DFT results

Crystal  Space group  Functional  Calculated band gap [eV]  experimental value
wolframite-type ScTaO4  -  r²SCAN  4.7  -
Li4WO5  I4  r²SCAN+U  3.8  Li4WO5 (P-1): optical gap 4.12 eV (powder, absorption onset in UV-Vis diffuse reflectance)